Computed values

Formula; Symmetry; System; Theory; Result; measured
hexagonal thorium cobalt boride ThCo4B; P6/mmm; -; r²SCAN; V/N 12.6 Å³/atom; -
LiAcS2; P212121; -; r²SCAN; theoretical Eg (direct) 2.94 eV; -
hexagonal sodium silver fluoride NaAgF2; P6_3/mmc; -; r²SCAN; V/N 13.2 Å³/atom; -
tetragonal SiP2O7; I-4; -; PBE; enthalpy of formation -2.18 eV/atom; -
orthorhombic intermetallic Cs2NbPb2Sn3; Cmcm; -; PBEsol, Reuss's bound at 300 K; Reuss-averaged bulk modulus at 300 K (PBEsol) 9.0 GPa; -
orthorhombic In2IBr; Amm2; -; HSE06; theoretical energy band gap 1.25 eV; -
trigonal Bi2C43O9; P321; -; r2SCAN+rVV10; V/N 9.7 Å³/atom; -
monoclinic lithium nickel oxide LiNiO2; C2/m; -; r2SCAN+U; theoretical density 4.84 g/cm³; LiNiO2 (layered, R-3m): density = 4.7 g/cm³
hexagonal lutetium manganese arsenide Lu6MnAs2; P-62m; -; r²SCAN; enthalpy of formation -0.71 eV/atom; -
Ca2FeGaO5; Ima2; -; r2SCAN+rVV10; enthalpy of formation -2.58 eV/atom; -
orthorhombic sodium ytterbium fluoride NaYb2F5; Pbam; -; r²SCAN; "theoretical density 7.49 g/cm³; decomposition energy (negative if stable) 66 meV atom⁻¹; E_coh per atom 4.88 eV/atom"; -
tetragonal FeLiTeBr; P4/nmm; -; r²SCAN; "maximum local magnetic moment 3.15 μB; net magnetization 0.00 T"; -
rhombohedral intermetallic La2MnNi3; R-3m; -; r²SCAN; "maximum local magnetic moment 3.50 μB; net magnetization 0.38 T; unsigned degree of spin polarisation at EF 27 %; magnetic energy difference ΔE = E_other − EFM (lowest-energy other order) 35 meV per magnetic atom"; -
monoclinic B2O2NH; C2; -; HSE06; V/N 10.8 Å³/atom; -
orthorhombic iron selenide Fe5Se6; Pmm2; -; r²SCAN; V/N 23.4 Å³/atom; -
tetragonal titanium iron hydride Ti4Fe4H; I4/mmm; -; r²SCAN; enthalpy of formation -0.23 eV/atom; -
TlAcF6; P21/m; -; PBEsol; theoretical density 8.15 g/cm³; -
trigonal calcium zinc nitride CaZn2N2; P-3m1; -; DD-r2SCANH with spin-orbit coupling; theoretical energy band gap 2.05 eV; band gap = 1.9 eV (crystalline CaZn2N2, powder, 300 K, optical absorption)
orthorhombic rhodium vanadium oxide RhVO4; Pnc2; -; r²SCAN; electronic contribution to the dielectric constant from r2SCAN 14.11; -
scheelite-type TcNaO4; I4_1/a; -; PBE; V/N 14.9 Å³/atom; -
monoclinic lithium gallium chromium oxide Li2GaCrO4; P2/c; -; r2SCAN+U; total magnetic moment per atom 0.00 Bohr magnetons per atom; -
CaCu5-type Co5La; -; double counting: fixed, kelvin: 600; PBEsol+DMFT at 600 K with a fixed double counting; proportion of states on the magnetic ions at the poorer edge of the DMFT band gap, defined as 0 if the gap is absent or set by a broad band 0.0 %; -
γ′-GaNi3; -; -; LDA; V/N 10.6 Å³/atom; -
tetragonal potassium zinc iron oxide K2ZnFeO4; I-4; -; r²SCAN; theoretical energy band gap 1.12 eV; -
rhombohedral nickel gold fluoride NiAuF6; R-3; double counting: following, kelvin: 600; PBEsol+DMFT at 600 K; proportion of states on the magnetic ions at the poorer edge of the DMFT band gap, defined as 0 if the gap is absent or set by a broad band 0.0 %; -
orthorhombic titanium niobium oxide TiNbO4; Cmmm; -; PBE; enthalpy of formation -2.77 eV/atom; -
orthorhombic vanadium iron boride VFe2B2; Pmm2; -; r²SCAN; enthalpy of formation -0.47 eV/atom; -
tetragonal intermetallic Nb2MoAu2; I4/mmm; -; r²SCAN; theoretical energy band gap 0.00 eV; -
trigonal barium manganese oxide BaMnO2; P3_121; -; r2SCAN+U; total magnetic moment per atom 0.00 Bohr magnetons per atom; -
hexagonal lithium strontium phosphide LiSrP; P-6m2; -; r2SCANh; enthalpy of formation -1.08 eV/atom; -
zavaritskite (BiOF); -; -; HSE06; "theoretical Eg (direct) 4.52 eV; theoretical density 9.29 g/cm³"; band gap = 3.6 eV (direct), density = 9 g/cm³ (zavaritskite, synthetic)
orthorhombic magnesium nickel fluoride MgNiF4; Cmmm; -; r2SCAN+U; "theoretical density 4.00 g/cm³; decomposition energy (negative if stable) 3 meV atom⁻¹"; -